Calculated properties

compound	symmetry	case	theory	volume per atom [A^3/atom]	expt.
CoSn	P6/mmm	-	DFT-PBE	17.1	-
orthorhombic Fe11CaO16	C222	-	r2SCAN+U	11.3	-
tetragonal MoOCl4	I4	-	r2SCAN+rVV10	23.0	-
wurtzite MnSe	-	-	r2SCAN+rVV10	24.6	volume 24.70 Å³/atom (diffraction)
cubic LuLi3O3	Pm-3m	-	DFT-r2SCAN	11.7	-
rhombohedral Ba2TiO6Te	R3	-	DFT-r2SCAN	15.2	-
cubic PmH3	Fm-3m	-	DFT-r2SCAN	9.6	-
hexagonal TcN	P63mc	no spin	DFT-r2SCAN	11.0	-
rhombohedral DyLiK2Br6	R3	-	r2SCAN+rVV10	33.0	-
hexagonal MoN2	P-6m2	-	DFT-r2SCAN	9.4	-
monoclinic ThAsSe	P21/c	-	DFT-r2SCAN	24.6	-
tetragonal CuGdSb2	P4/nmm	-	DFT-r2SCAN	23.1	-
orthorhombic ThSbN	Cmcm	-	DFT-r2SCAN	23.3	-
monoclinic Mn3CrNa2As3	C2/c	-	DFT-r2SCAN	19.6	-
antiperovskite AlLa3N	-	-	DFT-PBE	26.5	-
trigonal MnYBr	P-3m1	-	r2SCAN+rVV10	25.1	-
orthorhombic Be3B2O3N2	Pmn21	-	DFT-PBE	6.5	-
Ba3AuO2I3	R32	-	DFT-PBE	35.7	-
orthorhombic AlLiK4O4	I222	-	DFT-r2SCAN	15.7	-
orthorhombic CoN2H4	Ibam	-	r2SCAN+rVV10	8.6	-
monoclinic IrTi2Si2	C2/m	-	DFT-r2SCAN	14.9	-
hexagonal V2Tb3B10	P6/mmm	-	DFT-PBE	10.2	-
K2CrO4	C2/m	-	DFT-r2SCAN	16.6	K2CrO4 (Pnma): volume 16.84 Å³/atom (diffraction)
orthorhombic CoOF	Pca21	-	r2SCAN+rVV10	10.1	-